Calculated properties

Calculations on In2SnS [I-42d, No. 122] with hybrid DFT (HSE06) yield a theoretical smallest valence-to-conduction band separation at the same k-point of 0.21 eV.

With hybrid DFT (HSE06), we obtain for K2PtC2 [P-3m1, No. 164] a theoretical smallest valence-to-conduction band separation at the same k-point of 1.69 eV, a D_calc of 4.09 g/cm3 and an energy relative to competing phases of -27 meV/atom.

With hybrid DFT (HSE06), we obtain for RbCd4P3 [P4/mmm, No. 123] a theoretical smallest valence-to-conduction band separation at the same k-point of 1.06 eV.

Calculations on Ga5N3S3 [Pmm2, No. 25] with hybrid DFT (HSE06) yield a theoretical smallest valence-to-conduction band separation at the same k-point of 0.44 eV.

Calculations on PbTi2O6 [C2/m, No. 12] with HSEsol yield a theoretical smallest valence-to-conduction band separation at the same k-point of 2.73 eV, a D_calc of 6.32 g/cm3 and an energy relative to competing phases of 26 meV/atom.

Calculations on Li4CoTeO6 [C2, No. 5] with hybrid DFT (HSE06) yield a theoretical smallest valence-to-conduction band separation at the same k-point of 3.99 eV.

With hybrid DFT (HSE06), we obtain for AgZn2InS4 [I-42m, No. 121] a theoretical smallest valence-to-conduction band separation at the same k-point of 2.18 eV and a theoretical fundamental gap including spin–orbit effects of 2.17 eV. Experiment gives Ag0.5In0.5ZnS2 (alloy) an optical gap of 1.95 eV (solid solution of ZnS and AgInS2).

Calculations on Te2BrCl [C2/m] with hybrid DFT (HSE06) yield a theoretical smallest valence-to-conduction band separation at the same k-point of 1.51 eV.

With hybrid DFT (HSE06), we obtain for Li5SbO5 [C2/m, No. 12] a theoretical smallest valence-to-conduction band separation at the same k-point of 5.31 eV.

Calculations on InSiSe3 [R-3, No. 148] with hybrid DFT (HSE06) yield a theoretical smallest valence-to-conduction band separation at the same k-point of 2.10 eV.

Calculations on thulium aluminum garnet (TmAG) with HSE06+D3 (remark: 4f levels left out) yield a theoretical smallest valence-to-conduction band separation at the same k-point of 6.59 eV and a theoretical fundamental gap including spin–orbit effects of 6.55 eV.

Calculations on hexaindium heptasulfide (In6S7) [P21/m, No. 11] with hybrid DFT (HSE06) yield a theoretical smallest valence-to-conduction band separation at the same k-point of 0.81 eV. When it is measured, the band gap is 0.75 eV (intrinsic dark conductivity).

Calculations on MgZn4Te5 [P3m1] with HSEsol yield a theoretical smallest valence-to-conduction band separation at the same k-point of 2.20 eV, a theoretical fundamental gap including spin–orbit effects of 1.89 eV, a D_calc of 5.30 g/cm3 and an energy relative to competing phases of 15 meV/atom.

Calculations on Ca3Ti2O7 [Cmcm, No. 63] with hybrid DFT (HSE06) yield a theoretical smallest valence-to-conduction band separation at the same k-point of 3.81 eV. As measured, Ca3Ti2O7 (Cmc21) has a band gap of 3.94 eV (single crystal, 300 K, optical absorption).

With r2SCANh, we obtain for Rb2W(O2)4 [R-3c] a theoretical smallest valence-to-conduction band separation at the same k-point of 3.90 eV, a theoretical fundamental gap including spin–orbit effects of 3.89 eV, a D_calc of 4.45 g/cm3 and an energy relative to competing phases of 294 meV/atom.

Calculations on PbNd2Si2Se8 [Cc, No. 9] with hybrid DFT (HSE06) (remark: 4f levels left out) yield a theoretical smallest valence-to-conduction band separation at the same k-point of 2.63 eV and a theoretical fundamental gap including spin–orbit effects of 2.21 eV.

With r2SCANh, we obtain for calcium thiogallate (CaGa2S4) [Fddd, No. 70] a theoretical smallest valence-to-conduction band separation at the same k-point of 3.91 eV, a theoretical fundamental gap including spin–orbit effects of 3.88 eV, a D_calc of 3.31 g/cm3 and an energy relative to competing phases of -38 meV/atom. When it is measured, the band gap is 4.2 eV (orthorhombic).

With hybrid DFT (HSE06), we obtain for niobium(V) oxide (Nb2O5) [Pmmn, No. 59] a theoretical smallest valence-to-conduction band separation at the same k-point of 4.50 eV. Experiment gives Nb2O5 (orthorhombic, Pbam) a band gap of 3.5 eV.

Calculations on ordered Cd0.8Zn0.2Te [R3m, No. 160] with hybrid DFT (HSE06) yield a theoretical smallest valence-to-conduction band separation at the same k-point of 1.52 eV. When Cd0.8Zn0.2Te (alloy, F-43m) is measured, the optical gap is 1.57 eV (300 K, transmission cut-on energy, optical transmission).

Calculations on cubic BAs [F-43m] with B3LYP yield a theoretical smallest valence-to-conduction band separation at the same k-point of 4.54 eV, a D_calc of 5.08 g/cm3 and an energy relative to competing phases of 74 meV/atom. Measurements on it find a smallest direct gap of 4.12 eV (zinc blende, 300 K, spectroscopic ellipsometry) and a density of 5.22 g/cm³.

With hybrid DFT (HSE06), we obtain for SrTa2Sb2O9 [I4/mmm, No. 139] a theoretical smallest valence-to-conduction band separation at the same k-point of 3.45 eV, a D_calc of 7.67 g/cm3 and an energy relative to competing phases of 150 meV/atom.

Calculations on Y2Be2SiO7 [P-421m] with DFT (r2SCAN) yield a theoretical smallest valence-to-conduction band separation at the same k-point of 5.93 eV.

With hybrid DFT (HSE06), we obtain for beta-NaFeO2-type magnesium silicon nitride a theoretical smallest valence-to-conduction band separation at the same k-point of 6.00 eV, a D_calc of 3.16 g/cm3 and an energy relative to competing phases of -182 meV/atom. Measurements on it find a density of 3.12 g/cm³ (X-ray density, X-ray powder diffraction). Measurements on MgSiN2 (Pna21) find a smallest direct gap of 6.35 eV (film, optical transmittance).

With r2SCAN+rVV10, we obtain for LaOSe [Cmce] a theoretical smallest valence-to-conduction band separation at the same k-point of 1.73 eV.